Computed values

Formula	Space group	System	Method	Remark	net magnetic moment μ [μB per atom]	experimental value
orthorhombic Ca3Mn2O5	Immm	-	r²SCAN+rVV10	-	0.68	-
cubic MoCd4	Im-3m	keeping the MoIn4 lattice	LDA	-	0.35	-
orthorhombic MnTe	Cmc21	+2.4% strain applied along the [100] axis	PBE0-1/3	-	0.00	-
tetragonal CoPd3	P4/mmm	+1% (001) biaxial strain	PBEsol	-	0.74	unstrained CoPd3 (alloy, Fm-3m): saturation moment per atom 0.85 μB (magnetic induction)
cubic Co2MnIn	Fm-3m	-	PBEsol	-	1.08	-
tetragonal SrMo2O4	I41/amd	-	WC	-	0.00	-
L12 Fe3Ge	-	-0.8% (001) biaxial strain	r2SCAN	-	1.95	unstrained Fe3Ge (cubic L1_2 (ε1), Pm-3m): saturation moment per atom 1.65 μB (0 K)
tetragonal Co2AlSi	P4/mmm	-	r²SCAN+rVV10	-	0.31	-
tetragonal PdNi2Ga	P4/mmm	keeping the PdNi2Al lattice	HSE06	-	0.32	-
tetragonal MoCu2Ni	P4/mmm	keeping the MoRu2Ni lattice	r²SCAN+rVV10	-	0.81	-
tetragonal FeBe3	P4/mmm	+0.8% strain applied along the [110] axis	PBEsol	not the ground state	0.00	-
trigonal VHfS3Se	P3m1	-	vdW-DF-cx	-	0.17	-